First-principles data

compound; symmetry; system; method; remark; result; expt.
tetragonal Pb2HfNbO6; P4/mmm; under uniaxial strain of +1% in the [001] direction; PBEsol; -; atomic volume 13.7 Å^3/atom; -
orthorhombic ordered Mg0.25Cd0.75F2; Immm; in the MgMn3F8 lattice; PBE; -; conduction-band effective mass 0.47 m_e; -
HgZnTe2; P63mc; -; PET-MAD-S 1.6 (machine-learned potential); -; "elastic tensor component C44 16.62 GPa; VRH Poisson's ratio 0.314; polycrystalline longitudinal elastic wave velocity vl 3.137 km/s; speed of sound (shear waves, polycrystal) 1.633 km/s; θD from the mean sound velocity 171.5 K"; -
orthorhombic FeSbAs; Pmn2_1; under biaxial strain of +1% in the (001) plane; LDA; -; lowest optical phonon frequency at Γ (imaginary shown as negative) 94.26 cm⁻¹; -
B2NP; Imm2; -; rVV10; -; formation enthalpy -0.09 eV per atom; -
AsSb3SeTe5; Cm; -; PBE+D3(BJ); -; atomic volume 29.1 Å^3/atom; -
AlNbO4; Pnc2; -2.25% biaxial strain in the (100) plane; AM05; -; "total energy per atom referenced to zero strain 12.94 meV/atom; ⟨σ∥⟩ (tension positive) -9.473 GPa"; -
trigonal ordered Mg0.5Zn0.5O; P3m1; under biaxial strain of -1% in the (0001) plane; GW (G₀W₀@PBE); -; computed energy gap 3.44 eV; Mg0.5Zn0.5O (alloy, P63mc): band gap = 4.5 eV (film)
hexagonal BaCl2; P-62m; under uniaxial strain of -0.5% in the [11-20] direction; PBEsol; -; conduction-band effective mass 0.59 m_e; -
cubic PrN; Fm-3m; under biaxial strain of -0.5% in the (001) plane; SevenNet-0 (machine-learned potential); -; lowest optical phonon frequency at Γ (imaginary shown as negative) 159.7 cm⁻¹; -
tetragonal Si2CGe; P-4m2; under biaxial strain of -1% in the (001) plane; GFN1-xTB (tight binding); without LO-TO splitting; highest Γ-point phonon frequency 502 cm⁻¹; -
ZrSi3O8; C222; -; HSE06; -; computed energy gap 6.00 eV; -
rhombohedral Fe2S3; R-3c; under biaxial strain of +1.6% in the (0001) plane; revTPSS; doubtful; near-Fermi-level density of states (DOS, window half-width ≈ 0.2 eV) 0.251 states/eV per atom; -
VNbO4; I-4m2; spins alternating (101) planes; PBEsol; -; "largest single-site spin moment (m_max) 1.227 Bohr magnetons; relative energy vs. FM start 59.54 meV per V atom"; -
ScIn2GaO6; R-3; R-3 order with 100% unlike pairs; PBEsol; doubtful: it includes the strain energy of another functional's geometry; energy relative to the ordered R3 structure 3.197 meV/atom; -
tetragonal La2ScAlO6; P4/mmm; under 20 GPa; PBE; -; atomic volume 11.2 Å^3/atom; -